Computed values

Ti₅Si₄ (P4₁2₁2, tetragonal), point defect Sb_Si (site 2 of 2), site fraction 1/16 | DFT-r2SCAN | average DOS within approximately ±0.4 eV of the Fermi level 0.574 states/eV per atom
Al₄InAs₂Sb₃ (Cm, monoclinic) | DFT-r2SCAN | volume 27.8 Å³/atom
spinel titanium disulfide, point defect P_Ti, site fraction 1/16 | DFT-r2SCAN | ΔE_sub 4.49 eV
Mg₂HgZnSe₄ (I-42m, tetragonal), (100) facet, d_slab = 5.9 Å | DFT-PBEsol | E_vac − E_VBM 5.76 eV
Mo₃SnS₇Te (P3m1, trigonal), point defect Cr_Mo (site 1 of 3), site fraction 1/9 | SevenNet-0 (machine-learned potential) (remark: doubtful: it includes the strain energy of another functional's geometry) | ΔE_sub 1.48 eV
Sc₄FeGa (C2/c, monoclinic) | DFT-HSE06 | computed bandgap energy 0.00 eV
GeO (Pca21), Br substituting for O, 1 in 16 | optB86b-vdW | total magnetic moment per cell 0.999 μB | largest local magnetic moment (spin contribution) 0.229 μB
CaAlSi (I4₁md, tetragonal), point defect Sb_Si, site fraction 1/10 | DFT-r2SCAN | ΔE_sub -0.18 eV
In₂GaSe₂S (P3m1, trigonal), neutral point defect In_Ga (site 1 of 2), 36-atom supercell, referenced to the pure elements | rVV10 | formation energy E_f 0.06 eV
L12 Pt₃In, (111) facet, d_slab = 11.5 Å | TM (remark: doubtful: it includes the strain energy of another functional's geometry) | surface energy per unit area 1.79 J/m²
Au₇Ag₂In₂ (C2/m, monoclinic) | DFT-PBEsol | ΔEf -0.06 eV/atom
yttrium disilicate (P4₃2₁2, tetragonal) | DFT-PBEsol | volume 12.1 Å³/atom [experiment: Y2Si2O7 (C2/m): volume 12.92 Å³/atom (280 K, diffraction)]
YTaN₂ (R-3m, rhombohedral), point defect La_Y, site fraction 1/7 | r²SCAN+rVV10 | average DOS within approximately ±0.4 eV of the Fermi level 0.326 states/eV per atom
anti-CdI2-type tantalum hemicarbide, point defect Sc_Ta, site fraction 1/18 | DFT-PBEsol | average DOS within approximately ±0.4 eV of the Fermi level 0.375 states/eV per atom
SrNiH₆ (R-3m, rhombohedral), (11-20) facet, d_slab = 4.7 Å | DFT-HSE06 | CBM depth below vacuum 2.49 eV
AgSn (I4/m, tetragonal) | r²SCAN+D3(BJ) | average DOS within approximately ±0.2 eV of the Fermi level 0.362 states/eV per atom
Nb₃V₃Pt₂ (R32, rhombohedral), (10-10) facet, d_slab = 10.1 Å | DFT-HSE06 | workfunction 4.04 eV
MnIn (P4/mmm, tetragonal) | AM05 | average DOS within approximately ±0.4 eV of the Fermi level 0.706 states/eV per atom | near-EF spin polarization -29.34 % | largest local magnetic moment (spin contribution) 2.796 μB
LaFe₂Si (R-3m, rhombohedral), (11-20) facet, d_slab = 6.1 Å | DFT-r2SCAN | workfunction 3.66 eV
YZn₆Ga₂ (P4/mmm, tetragonal), point defect La_Y, site fraction 1/4 | DFT-r2SCAN (remark: doubtful) | ΔE_sub -0.27 eV
RhNi₂Zn₃ (P4/mmm, tetragonal), (101) facet, d_slab = 11.0 Å | DFT-PBEsol | average DOS within approximately ±0.2 eV of the Fermi level 0.530 states/eV per atom
RuAl₂ (I4/mmm, tetragonal), (001) facet, d_slab = 8.4 Å | DFT-r2SCAN | surface energy per unit area 1.84 J/m²
In₂Al₄P₅As (P3m1, trigonal), neutral point defect V_Al (site 3 of 4), 48-atom supercell, referenced to the pure elements | MACE-MPA-0 (machine-learned potential) | formation energy E_f 3.75 eV
Rh₂NiInC (P4/mmm, tetragonal) | HSE03 | G_VRH 69.85 GPa | Young's modulus (Voigt–Reuss–Hill average) 190.1 GPa | stiffness matrix element C11 393.7 GPa | stiffness matrix element C12 173.1 GPa | stiffness matrix element C13 154.6 GPa | stiffness matrix element C33 309.1 GPa
ordered CdS₀.₂₅Se₀.₇₅ (C2/m, monoclinic), (010) facet, d_slab = 9.8 Å | DFT-r2SCAN | workfunction 5.05 eV
ZrIr2Zn (Fm-3m), Au substituting for Ir, 1 in 16 | DFT-HSE06 | average DOS within approximately ±0.4 eV of the Fermi level 0.198 states/eV per atom
NaPoSe₂ (I4₁/amd, tetragonal), (101) facet, d_slab = 10.7 Å | DFT-HSE06 | average DOS within approximately ±0.2 eV of the Fermi level 0.126 states/eV per atom
TiNbMnRu (P4mm, tetragonal), (110) facet, d_slab = 19.3 Å | DFT (LDA) | computed bandgap energy 0.00 eV
HfNbVMoO₆ (R3, rhombohedral) | DFT-HSE06 (remark: doubtful: the cells may be in different spin or electronic states, so their differences needn't come from the stated change) | computed bandgap energy 0.00 eV
SrCa5Se6 (C2/m), (010) surface, 6.3 Å film | HISS | computed Eg^dir 2.179 eV
W₂Co₄NiPt (Cmmm, orthorhombic) | RPA@r²SCAN | energy relative to the composition-weighted average of WCo₂Pt and WCo₂Ni in their P4/mmm forms -7.352 meV/atom
Ti₃Cu₄In (P4/mmm, tetragonal), point defect Zn_In, site fraction 1/4 | DFT-r2SCAN | ΔE_sub -0.05 eV